Simulation summary

Crystal  Space group  Case  lab value  Theory  Remark  Result
cobalt nickel silicide CoNi<sub>3</sub>Si<sub>8</sub>  Pmmm  (001) biaxial strain, ε = +1.5%  -  r²SCAN  -  longest Ni–neighbour distance in the first coordination sphere 2.347 Å; out-of-plane strain ε<sub>⊥</sub> for the (001) orientation -0.957 %
Ca2Pb3Sn3  P-4m2  -  -  PBEsol  -  volumetric mass density 8.069 g/cc; mean distance to the closest neighbouring atom 3.362 Å; cell length a 4.774 Å; unit-cell parameter c 9.553 Å; mean bond length between the Sn site and its 12 nearest neighbours 3.372 Å
RbSn2P3O12  R-3  +0.8% uniaxial strain along [0001]  -  PBEsol  -  strain energy 0.287 meV per atom; uniaxial tensile stress (negative in compression) 0.993 GPa
2H-InAs  -  -  InAs (F-43m): Poisson's ratio 0.282 (isotropic average of measured elastic constants), longitudinal speed of sound 4.2 km/s, transverse speed of sound 2.35 km/s; InAs (zinc blende, F-43m): Debye temperature 247 K; InAs (zincblende, F-43m): Knoop hardness 374 kgf/mm², or 3.67 GPa (25 g load)  LDA  -  elastic constant C<sub>44</sub> 22.56 GPa; Poisson's ratio (Voigt–Reuss–Hill average) 0.302; hardness (Vickers, empirical estimate) 4.132 GPa; polycrystalline longitudinal sound velocity 4.092 km s⁻¹; transverse acoustic velocity v<sub>T</sub> in polycrystalline form 2.179 km s⁻¹; Debye temperature derived from elastic moduli 240.6 K
intermetallic AgCu<sub>2</sub>Al<sub>2</sub>  R3m  -  -  EAM (force field)  -  incompressibility 113 GPa
Au4InSb  C2  -  -  PBEsol  -  mean bond length between the Sb site and its 12 nearest neighbours 3.245 Å
Zr<sub>5</sub>CN<sub>4</sub>  C2/m  (100) biaxial strain, ε = +0.8%  -  r²SCAN  -  longest Zr–neighbour distance in the first coordination sphere 2.356 Å; out-of-plane strain ε<sub>⊥</sub> for the (100) orientation -0.510 %
manganese silicide Mn<sub>5</sub>Si<sub>3</sub>  P6<sub>3</sub>/mcm  (0001) biaxial strain, ε = -3%  unstrained Mn5Si3 (P63/mcm): volume 12.44 Å³/atom (diffraction)  PBEsol  -  average volume per atom 10.5 Å^3/atom
strontium zirconium ruthenium oxide Sr<sub>2</sub>ZrRuO<sub>6</sub>  P4/mmm  external pressure of 10 GPa  -  PBE  doubtful  electronic DOS in a window of about ±0.2 eV centered on the Fermi energy 0.293 states/eV per atom; spin polarization near the Fermi level -19.35 %
ordered Hf<sub>0.5</sub>Zr<sub>0.5</sub>C  R-3m  +4.5% shear deformation between [1-100] and [0001]  -  r²SCAN  -  theoretical E<sub>gap</sub> 0.00 eV
intermetallic FeCoPd  P3m1  +2% strain applied along the [0001] axis  -  EAM (force field)  -  average volume per atom 12.8 Å^3/atom
Zn4TeO7  F-43m  -  -  PBEsol+D3  doubtful  electronic DOS in a window of about ±0.4 eV centered on the Fermi energy 0.048 states/eV per atom
L10 CoPt  -  -  -  r2SCAN+rVV10  doubtful: it includes the strain energy of another functional's geometry  relative energy E<sub>rel</sub> vs. the CsCl-type polymorph -107.2 meV per atom
yttrium lutetium iron oxide YLu<sub>3</sub>Fe<sub>4</sub>O<sub>12</sub>  Pm  -  -  PBE+U  -  maximum local spin moment 4.230 μ_B
intermetallic Cu<sub>3</sub>Ga  Pm-3m  -  -  PBEsol  -  theoretical E<sub>gap</sub> 0.00 eV
w-AlN  -  -  band gap 6.0 eV (wurtzite, 300 K)  PBEsol  -  theoretical direct band gap 4.056 eV
RuCoNiSi6  P3m1  at 4.5 GPa  -  PBE  -  average volume per atom 13.4 Å^3/atom
aluminum gallium arsenide Al<sub>2</sub>GaAs<sub>3</sub>  I-4m2  -  -  PBEsol  -  transverse acoustic velocity v<sub>T</sub> in polycrystalline form 3.098 km s⁻¹; Debye temperature derived from elastic moduli 361.3 K
molybdenum iridium silicide MoIrSi  F-43m  constrained to the MoCoSi lattice  -  r²SCAN  -  theoretical E<sub>gap</sub> 0.00 eV
intermetallic LiAg<sub>2</sub>  Fd-3m  (001) biaxial strain, ε = -2%  -  PBE  -  electronic DOS in a window of about ±0.2 eV centered on the Fermi energy 0.319 states/eV per atom; strain energy 3.536 meV per atom; ⟨σ<sub>∥</sub>⟩ (tension positive) -1.507 GPa
calcium lead hafnium oxide CaPbHf<sub>2</sub>O<sub>6</sub>  P4/mmm  -  -  SevenNet-0+D3(BJ) (machine-learned potential)  without LO-TO splitting  ω<sub>max</sub>(Γ) 843 cm-1
alpha-V<sub>2</sub>O<sub>5</sub>  Pmmn  -  -  PBEsol  -  Debye temperature derived from elastic moduli 426.2 K
TaSi  Pnma  -  -  LAK  doubtful: it includes the strain energy of another functional's geometry  formation energy -0.37 eV per atom
Sr2OSe  R-3m  on the lattice of Sr2OTe  -  PBE+D3(BJ)  -  harmonic mean of the directional hole effective masses 0.527 m₀